* Li2HOCl [Pnma]: DFT (PBEsol) a-axis length 9.648 angstrom, unit-cell edge length b 5.410 angstrom, lattice constant c 5.544 angstrom, density 1.523 g/cm3, mean distance to the closest neighbouring atom 1.612 angstrom, shortest Li nearest-neighbour distance 1.921 angstrom
* Fe5B2Si [I4/mcm]: DFT (PBE) a-axis length 5.529 angstrom, lattice constant c 10.34 angstrom, density 6.916 g/cm3, mean distance to the closest neighbouring atom 2.108 angstrom; vs experiment: a = 5.54, c = 10.32 Å (Cr5B3 type)
* D023 TlPd3, biaxial ε∥ = +1%, (110) plane: DFT (PBEsol) a-axis length 4.099 angstrom, lattice constant c 15.48 angstrom, density 13.37 g/cm3, mean distance to the closest neighbouring atom 2.814 angstrom, shortest Pd nearest-neighbour distance 2.810 angstrom, distance from Pd to its farthest first-shell neighbor 2.929 angstrom; vs experiment: unstrained TlPd3 (I4/mmm): a = 4.107, c = 15.303 Å (X-ray and neutron powder diffraction)
* Mo3WSe3S3Te2 [Pm], biaxial ε∥ = +3%, (001) plane: PBE+D3(BJ) a-axis length 5.820 angstrom, unit-cell edge length b 3.381 angstrom, lattice constant c 12.76 angstrom, density 7.012 g/cm3, mean distance to the closest neighbouring atom 2.504 angstrom, shortest Mo nearest-neighbour distance 2.423 angstrom
* RbK2NiF6 (rubidium potassium nickel fluoride) [I4/m]: PBE+U a-axis length 6.179 angstrom, lattice constant c 9.272 angstrom
* O3-CoNaO2, ε_[0001] = -1.5%, uniaxial: DFT (PBEsol) a-axis length 2.899 angstrom, lattice constant c 15.15 angstrom, density 5.148 g/cm3, mean distance to the closest neighbouring atom 2.018 angstrom, shortest Na nearest-neighbour distance 2.298 angstrom, distance from Na to its farthest first-shell neighbor 2.298 angstrom; vs experiment: unstrained CoNaO2 (O3-type layered, R-3m): a = 2.886, c = 15.587 Å (300 K, hexagonal setting, synchrotron powder XRD)
* Na2NF [P-6m2], at 5 GPa: DFT (PBEsol) a-axis length 3.531 angstrom, lattice constant c 9.458 angstrom, density 2.568 g/cm3, mean distance to the closest neighbouring atom 2.069 angstrom, mean distance between the sodium site and the 6 closest atoms 2.376 angstrom
* TaNbCo4 intermetallic [F-43m], nonmagnetic calculation: DFT (PBEsol) a-axis length 6.636 angstrom, density 11.58 g/cm3, mean distance to the closest neighbouring atom 2.478 angstrom
* Ba4MnTaO8 (barium manganese tantalum oxide) [Cmmm]: PBE+U a-axis length 5.870 angstrom, unit-cell edge length b 13.20 angstrom, lattice constant c 5.859 angstrom
* Pb6CdZnSe8 [P2/m]: DFT (PBE) a-axis length 7.336 angstrom, unit-cell edge length b 4.349 angstrom, lattice constant c 14.29 angstrom, density 7.626 g/cm3, mean distance to the closest neighbouring atom 2.867 angstrom, interaxial angle β in the conventional cell 101.4 °
* In2Cd3GeO8 [Cm], biaxial ε∥ = -1%, (001) plane: DFT (PBEsol) a-axis length 17.91 angstrom, unit-cell edge length b 3.338 angstrom, lattice constant c 6.323 angstrom, density 6.782 g/cm3, mean distance to the closest neighbouring atom 2.034 angstrom, shortest O nearest-neighbour distance 1.792 angstrom
* Sn2S3Se [Pm], biaxial ε∥ = +2%, (100) plane: PBE+D3(BJ) a-axis length 5.730 angstrom, unit-cell edge length b 3.783 angstrom, lattice constant c 6.543 angstrom, density 4.830 g/cm3, mean distance to the closest neighbouring atom 2.624 angstrom, shortest Se nearest-neighbour distance 2.712 angstrom
* rock-salt HfN [Fm-3m]: DFT (PBE) a-axis length 4.534 angstrom, density 13.71 g/cm3, mean distance to the closest neighbouring atom 2.267 angstrom; vs experiment: a = 4.52 Å (fcc), density = 13840 kg/m³
* Na2NiCoAs2 (sodium nickel cobalt arsenide) [P-4m2], biaxial ε∥ = -1.5%, (110) plane: DFT (PBE) a-axis length 3.950 angstrom, lattice constant c 6.807 angstrom, density 4.902 g/cm3, mean distance to the closest neighbouring atom 2.569 angstrom, shortest Ni nearest-neighbour distance 2.377 angstrom, distance from Ni to its farthest first-shell neighbor 2.377 angstrom
* Fe2Ni3Cd3Ga2 intermetallic [Cmcm]: DFT (PBE) a-axis length 4.072 angstrom, unit-cell edge length b 12.40 angstrom, lattice constant c 12.25 angstrom
* W3MoFe8 intermetallic [P3m1]: DFT (PBE) (remark: doubtful) a-axis length 4.666 angstrom, lattice constant c 7.781 angstrom, density 12.39 g/cm3, mean distance to the closest neighbouring atom 2.445 angstrom
* Fe3CoB4 (iron cobalt boride) [Pm], ε_[001] = +1%, uniaxial: DFT (PBE) a-axis length 3.962 angstrom, unit-cell edge length b 2.958 angstrom, lattice constant c 5.423 angstrom, density 7.047 g/cm3, mean distance to the closest neighbouring atom 1.959 angstrom, shortest B nearest-neighbour distance 1.792 angstrom
* LaScO3 [C2/m]: DFT (PBE) a-axis length 13.25 angstrom, unit-cell edge length b 3.801 angstrom, lattice constant c 6.317 angstrom, density 5.356 g/cm3, mean distance to the closest neighbouring atom 2.168 angstrom, interaxial angle β in the conventional cell 115.4 °; vs experiment: LaScO3 (perovskite, Pnma): density = 5.786 g/cm³ (from unit-cell volume)
* NaCd intermetallic [Pmmn], ε_[100] = +1.2%, uniaxial: DFT (PBEsol) a-axis length 3.176 angstrom, unit-cell edge length b 5.154 angstrom, lattice constant c 5.936 angstrom, density 4.628 g/cm3, mean distance to the closest neighbouring atom 3.143 angstrom, shortest Na nearest-neighbour distance 3.143 angstrom
* SbVSe4 [P6_3/mmc], biaxial ε∥ = -1.2%, (0001) plane: PBE+D3(BJ) a-axis length 3.492 angstrom, lattice constant c 24.81 angstrom, density 6.194 g/cm3, mean distance to the closest neighbouring atom 2.648 angstrom, shortest V nearest-neighbour distance 2.511 angstrom, distance from V to its farthest first-shell neighbor 2.511 angstrom
* Sn3GeO8 [C2/m], ε_[100] = -1.5%, uniaxial: DFT (PBE) a-axis length 9.297 angstrom, unit-cell edge length b 6.341 angstrom, lattice constant c 4.805 angstrom, density 6.527 g/cm3, mean distance to the closest neighbouring atom 1.988 angstrom, shortest Sn nearest-neighbour distance 2.048 angstrom
* Hf2CN [R-3m], +0.5% biaxial strain in the (0001) plane: DFT (PBEsol) a-axis length 3.235 angstrom, lattice constant c 15.72 angstrom, density 13.39 g/cm3, mean distance to the closest neighbouring atom 2.277 angstrom, shortest C nearest-neighbour distance 2.272 angstrom, distance from C to its farthest first-shell neighbor 2.272 angstrom
* RuCoSi4 (ruthenium cobalt silicide) [R-3m]: r2SCAN meta-GGA a-axis length 3.716 angstrom, lattice constant c 20.56 angstrom, density 5.517 g/cm3, mean distance to the closest neighbouring atom 2.304 angstrom, shortest Co nearest-neighbour distance 2.248 angstrom, distance from Co to its farthest first-shell neighbor 2.316 angstrom
* Sr2HfTiO6 (strontium hafnium titanium oxide) [Amm2], ε_[010] = -3%, uniaxial: DFT (PBEsol) a-axis length 7.969 angstrom, unit-cell edge length b 5.525 angstrom, lattice constant c 5.795 angstrom, density 6.477 g/cm3, mean distance to the closest neighbouring atom 2.072 angstrom, shortest Sr nearest-neighbour distance 2.673 angstrom
* K3LiO2 [Pn-3m], at 16 GPa: r2SCAN meta-GGA a-axis length 5.647 angstrom, density 2.881 g/cm3, mean distance to the closest neighbouring atom 2.445 angstrom, shortest Li nearest-neighbour distance 2.445 angstrom, distance from Li to its farthest first-shell neighbor 2.445 angstrom, ΔV/V0 -21.86 %
* NdTaO4 [P2/c], -1% biaxial strain in the (010) plane: DFT (PBEsol) a-axis length 5.156 angstrom, unit-cell edge length b 5.634 angstrom, lattice constant c 5.330 angstrom, density 8.413 g/cm3, mean distance to the closest neighbouring atom 1.990 angstrom, shortest Ta nearest-neighbour distance 1.882 angstrom; vs experiment: NdTaO4 (P2/c): a = 5.244, b = 5.597, c = 5.428 Å (X-ray diffraction, on the paper's own axes)
* Sc2Ga2AlN5 (scandium gallium aluminum nitride) [R3m]: DFT-LDA a-axis length 3.021 angstrom, lattice constant c 36.76 angstrom, density 5.598 g/cm3, mean distance to the closest neighbouring atom 2.116 angstrom
* Ca2MgPbGe2 (calcium magnesium lead germanide) [P-4m2], biaxial ε∥ = -2.4%, (110) plane: DFT (PBE) a-axis length 5.021 angstrom, lattice constant c 6.652 angstrom, density 4.527 g/cm3, mean distance to the closest neighbouring atom 3.001 angstrom, shortest Ca nearest-neighbour distance 3.045 angstrom, distance from Ca to its farthest first-shell neighbor 3.617 angstrom
* Al3InP2As2 [Pmm2], biaxial ε∥ = +3%, (010) plane: DFT (PBEsol) a-axis length 4.126 angstrom, unit-cell edge length b 3.948 angstrom, lattice constant c 11.68 angstrom, density 3.557 g/cm3, mean distance to the closest neighbouring atom 2.458 angstrom, shortest Al nearest-neighbour distance 2.416 angstrom
* CsCl-type RbCl, biaxial ε∥ = +3%, (111) plane: DFT (PBE) a-axis length 4.047 angstrom, density 3.036 g/cm3, mean distance to the closest neighbouring atom 3.374 angstrom, shortest Cl nearest-neighbour distance 3.374 angstrom, distance from Cl to its farthest first-shell neighbor 3.547 angstrom, strain along the (111) plane normal -2.603 %; vs experiment: unstrained RbCl (cubic, Fm-3m): density = 2.76 g/cm³ (298 K)
* SiO2 [P6_322], P = 4 GPa: DFT (PBE) a-axis length 4.877 angstrom, lattice constant c 8.589 angstrom, density 2.256 g/cm3, mean distance to the closest neighbouring atom 1.612 angstrom, shortest Si nearest-neighbour distance 1.603 angstrom, distance from Si to its farthest first-shell neighbor 1.621 angstrom; vs experiment: SiO2 (hexagonal quartz-like) at ambient pressure: density = 2.65 g/cm³; SiO2 (β-tridymite (intermediate), P6322) at ambient pressure: a = 5.01 Å
* VCo2Au [P63mc]: DFT (PBE) a-axis length 5.113 angstrom, lattice constant c 15.23 angstrom